DFT results

[HSE06] lanthanum yttrium scandium oxide LaY3Sc4O12 (Pm): calculated widest band gap in the vicinity of the Fermi level = 6.184 eV, calculated E_gap (HOMO-LUMO) = 6.184 eV
[HSE06] argutite (GeO2), Se replacing Ge (Se_Ge), 25% Se: calculated widest band gap in the vicinity of the Fermi level = 2.615 eV, calculated E_gap (HOMO-LUMO) = 2.615 eV [observed: undoped GeO2 (rutile, P42/mnm): band gap = 4.68 eV (10 K, optical absorption)]
[M06-HF] potassium magnesium copper sulfide KMgCuS2 (P-1): calculated widest band gap in the vicinity of the Fermi level = 8.622 eV, calculated E_gap (HOMO-LUMO) = 8.622 eV
[HSE06] indium gallium arsenide InGaAs2 (I-42m), Ge replacing In (Ge_In) (site 1 of 2), 1 in 8: calculated widest band gap in the vicinity of the Fermi level = 0.320 eV, calculated E_gap (HOMO-LUMO) = 0.000 eV [observed: Ga0.5In0.5As (alloy): band gap = 0.8 eV (polycrystal, 100 K, direct, n = 5e16 to 2.5e18 cm-3, photoconductivity)]